First-principles data

TaNbP2 in Imm2, under uniaxial strain of +2.25% in the [010] direction by PET-MAD-S 1.6 (machine-learned potential) -> volume 16 Å³ per atom
GaAlPSb in R3m by PBE -> mean electron effective mass 0.14 electron masses
Lu2ScAlO6 in P4/mmm by PBEsol -> volume 11 Å³ per atom
Sr2TiIrO6 in P4/mbm by PBE -> calculated band gap 0.0 eV
HfSi6C4Ge3 in R3m by GFN1-xTB (tight binding) -> density of states within about 0.4 eV of the Fermi level 0.300 states/eV per atom
CrTiHfN3 in P3m1, (0001)-plane biaxial strain: +2% by LAK (remark: doubtful) -> density of states within about 0.2 eV of the Fermi level 0.347 states/eV per atom, spin polarisation near the Fermi level -13.62 %, largest spin moment on one atom 2.397 μB
Ti2MoAl5 in Pmm2 by PBEsol -> density of states within about 0.2 eV of the Fermi level 0.597 states/eV per atom
rutile WO2 in P42/mnm by PBE -> volume 11 Å³ per atom [observed: WO2 (P21/c): volume = 11.09 Å³/atom (diffraction)]